Within r2SCAN meta-GGA, the (0 0 1) facet of HfTe2 in No. 227 (thickness t = 14.1 Å) is found to have an average nearest-neighbor distance ⟨dNN⟩ of 2.835 Å, a slab thickness between the outermost nuclei of 11.99 Å and a closest atom–atom distance of 2.759 Å.
As measured, ZnS (zincblende, F-43m) has an electron affinity of 3.9 eV. The (11-20) facet of wurtzite ZnS (thickness t = 3.8 Å) was studied in HSE06@PBE, where its electron affinity equals 2.96 eV.
A neutral Cu vacancy (next to 8 Al and 2 Cu) in RhCu3Al8 in C2 (36-atom cell, from the pure elements) was studied in PET-OMat-S (machine-learned potential), where its formation energy E_f equals 0.77 eV.
Within vdW-DF2, Sn3CSi12 in No. 156 is found to have a theoretical VBM–CBM gap of 0.00 eV.
N substituting for O (next to 3 In and 1 Zn) in CdZnIn4O8 in I-4m2 (1 in 16) was studied in PBEsol+D3(BJ), where its theoretical largest eigenvalue gap in the neighborhood of the Fermi level equals 0.468 eV and its theoretical gap between the highest occupied and lowest unoccupied levels equals 0.000 eV.
Within PBE+D3, the (1 1 0) facet of zinc-blende CdO (thickness t = 5.4 Å) is found to have an E_vac − E_VBM of 5.52 eV.
Within DFT (PBEsol), Zr3Si3N8 in No. 166 is found to have a volume of 10.8 Å³/atom.
Within rev-vdW-DF2, the (0 1 0) facet of TaNb2N3 in No. 38 (thickness t = 7.4 Å) is found to have a D(E) averaged from about 0.2 eV below to about 0.2 eV above EF of 0.548 states/eV per atom.
A Te substitutional on Sb (next to 1 Ga and 3 In) in In2GaAsSb2 in No. 156 (substitution level 1/8) was studied in r2SCAN meta-GGA (remark: doubtful), where its substitutional energy equals -0.07 eV.
A sheet of Sb4Se3Te3 in Pm (1 layer) was studied in DFT (PBE), where its effective mass of electrons equals 0.11 mₑ.
Within WC, the (1 0 0) facet of ordered Sn0.5Ge0.5O2 in No. 65 (thickness t = 12.9 Å) is found to have an E_vac − E_VBM of 7.89 eV.
Within PBE+D3(BJ), the (1 0 0) facet of tetragonal LaOCl (thickness t = 6.2 Å) is found to have an electron affinity of 1.63 eV.
A neutral C vacancy defect in Hf3CN2 in No. 164 (24-atom host supercell) was studied in DFT (PBE), where its D(E) averaged from about 0.4 eV below to about 0.4 eV above EF equals 0.276 states/eV per atom.
In the lab, GaSe (P63mc) shows a band gap of 2.3 eV (film, 3 layers, 77 K, scanning tunnelling spectroscopy). Within rev-vdW-DF2, a sheet of delta-GaSe in P63mc (3 layers) is found to have a theoretical lowest direct band-gap energy E_dir of 1.130 eV.
Experimentally, FeCoNi (Fm-3m) has a Poisson's ratio of 0.35 (polycrystal). FeCoNi in No. 156 was studied in EAM (force field), where its stiffness matrix element C44 equals 48.62 GPa, its polycrystalline Poisson's ratio ν (Hill average) equals 0.341, its longitudinal sound velocity vl (polycrystalline) equals 5.168 km/s, its polycrystalline transverse sound velocity equals 2.538 km/s and its elastic Debye temperature θD equals 379.6 K.
A (11-20) film of LiGaSe2 (about 8 Å thick (on the ordered crystal's own axes)) was studied in HSE06 hybrid DFT, where its theoretical VBM–CBM gap equals 2.28 eV.
A Sb substitutional on W in a sheet of WSeTe (substitution level 1/12) was studied in r2SCAN+D3(BJ)-ATM, where its highest spin moment of any atom equals 0.102 μ_B.
A neutral O vacancy defect (next to 1 Ge) in ordered HfGe0.5Si0.5O4 in No. 82 (24-site supercell, all Δμ = 0 relative to the elemental phases) was studied in DFT (PBE), where its formation energy E_f equals 3.76 eV.
GaAlNP in P3m1 was studied in PET-OMat-S (machine-learned potential), where its stiffness matrix element C44 equals 50.64 GPa, its polycrystalline Poisson's ratio ν (Hill average) equals 0.276, its estimated Vickers hardness (empirical correlation) equals 8.316 GPa, its longitudinal sound velocity vl (polycrystalline) equals 6.876 km/s, its polycrystalline transverse sound velocity equals 3.825 km/s and its elastic Debye temperature θD equals 507.3 K.
Within DFT (PBE), ordered In0.4Al0.6P0.8As0.2 in No. 44 (remark: doubtful) is found to have an effective mass of electrons of 0.41 mₑ.
As measured, MoSi2 (I4/mmm) has a work function of 4.73 eV. The (001) surface of alpha-MoSi2 in I4/mmm (3.9 Å film) was studied in rVV10, where its vacuum work function equals 4.49 eV.
An isolated sheet of ordered GeS0.5Se0.5 in No. 11 (2-layer slab) was studied in HSE06@PBE, where its electron affinity equals 3.33 eV.
Experimentally, TaNO (P21/c) has a smallest direct gap of 2.67 eV (powder, optical). baddeleyite-type TaNO was studied in HSE06@PBE, where its theoretical lowest direct band-gap energy E_dir equals 3.533 eV.
Within r2SCAN meta-GGA, an isolated sheet of Ga6Te4SeS is found to have a ΔE_mix vs. isostructural 2D Ga3Te2Se and 2D Ga3Te2S of 0.331 meV/atom.